Computed values

EAM (force field) gives Co3Fe in Pm-3m an isotropic aggregate VP of 5.158 km s⁻¹, a transverse elastic wave velocity in the polycrystal of 2.425 km s⁻¹ and an elastic-constant Debye temperature TD of 362.5 K. rSCAN gives AlB2-type YB2 in P6/mmm an average DOS within approximately ±0.2 eV of the Fermi level of 0.287 states/eV per atom and an average vF of 6.484 10⁵ m/s. PBEsol gives MnCo3Ni in R3m (at 2 GPa) a magnetic moment of 0.85 μ_B/atom. PBE predicts that rhombohedral ordered Ge0.5Sn2.5N4 in R-3m has a mean atomic volume of 13.1 Å3/atom. When BaZr0.5Sn0.5O3 (alloy, Pm-3m) is measured, the band gap is 4.2 eV (UV-vis diffuse reflectance at room temperature). PBEsol gives Ba2ZrSnO6 in P4/mmm a computed energy band gap of 3.33 eV. PBEsol gives rhombohedral CoNiO2 in R-3m (lattice parameters set to PtCoO2 values) an average vF of 1.488 10⁵ m/s and a max. atomic spin moment ms of 0.671 Bohr magnetons. PBEsol gives TlCuSnN2 in P-4m2 a crystal density of 7.803 g/cm^3, a mean nearest-neighbour (NN) spacing of 2.283 Å, a lattice parameter along the a axis of 3.809 Å, a c of 6.083 Å and an average of the 4 shortest interatomic distances from the Sn site of 2.160 Å. PBE predicts that orthorhombic NbCoSi2 in Pmmm has a mean atomic volume of 13.4 Å3/atom. PBEsol gives trigonal ordered Cd0.5Zn0.5S0.5Se0.5 in P3m1 (at 6 gigapascals) a mean atomic volume of 21.5 Å3/atom. MACE-MPA-0 (machine-learned potential) predicts that orthorhombic Ti2SrPbO6 in Amm2 has a frequency of the lowest Γ-point optical mode (negative values denote imaginary frequencies) of 68.10 cm⁻¹. PBEsol gives Pd2Ni2GeSi3 in Pm (+1.5% biaxial strain in the (001) plane) an average DOS within approximately ±0.2 eV of the Fermi level of 0.308 states/eV per atom, a strain energy per atom of 4.199 meV atom⁻¹ and a ⟨σ∥⟩ (tension positive) of 3.335 GPa. r2SCAN gives tetragonal ZrAl2SrO6 in I-42m a mean atomic volume of 10.1 Å3/atom. PBEsol predicts that MgGeN2 in P3m1 has a bulk elastic modulus of 139 GPa. In experiments on AlCuCl4 (Pna21), the volume is 25.06 Å³/atom (293 K, diffraction). PET-OMat-S (machine-learned potential) predicts that orthorhombic AlCuCl4 in Cmmm (remark: doubtful: it relaxed to a cell whose proportions differ from the given one's by over 8%) has a mean atomic volume of 23.0 Å3/atom. SevenNet-0 (machine-learned potential) gives Si2GeSn in P3m1 (-2% biaxial strain in the (0001) plane) a mean atomic volume of 23.9 Å3/atom. When InIrLi2 (Fm-3m) at ambient pressure is measured, the volume is 17.01 Å³/atom (diffraction). PET-OMat-S (machine-learned potential) predicts that cubic InIrLi2 in F-43m (at 5 gigapascals) has a mean atomic volume of 14.9 Å3/atom. PBEsol gives rhombohedral InScGeO in R-3m an average DOS within approximately ±0.2 eV of the Fermi level of 0.335 states/eV per atom. When MgSc2S4 (Fd-3m) is measured, a = 10.627 Å (diffraction). r2SCAN gives MgSc2S4 in Fd-3m (started as I41/amd) a lattice parameter along the a axis of 10.66 Å, a crystal density of 2.656 g/cm^3, a mean nearest-neighbour (NN) spacing of 2.488 Å and a minimum nearest-neighbour distance for Sc of 2.588 Å. MACE-MPA-0+D3(BJ) (machine-learned potential) gives In3Ga4AlSe8 in P3m1 (+2% uniaxial strain along [1-100]) a mean atomic volume of 26.9 Å3/atom. r2SCAN gives monoclinic ordered Hf0.5Zr0.5GeO4 in P2 (biaxial ε∥ = -1%, (100) plane) a strain energy per atom of 1.946 meV atom⁻¹ and a ⟨σ∥⟩ (tension positive) of -2.341 GPa. PET-OMat-S (machine-learned potential) gives hexagonal AlAg in P-6m2 (biaxial ε∥ = -1.6%, (0001) plane) a strain energy per atom of 3.592 meV atom⁻¹ and a ⟨σ∥⟩ (tension positive) of -2.415 GPa. PBEsol+D4 gives SrC2-I (+3% strain applied along the [110] axis) a computed energy band gap of 1.45 eV. HSE03 predicts that SbTe in P63/mmc has a computed energy band gap of 0.00 eV. Experimentally, NbC (Fm-3m) has a zone-centre TO phonon of 567 cm⁻¹ (zone-centre optical mode, TO and LO not distinguished). PBE gives rock-salt NbC (remark: without LO-TO splitting) a maximum zone-center phonon frequency (no LO-TO splitting) of 511 cm⁻¹.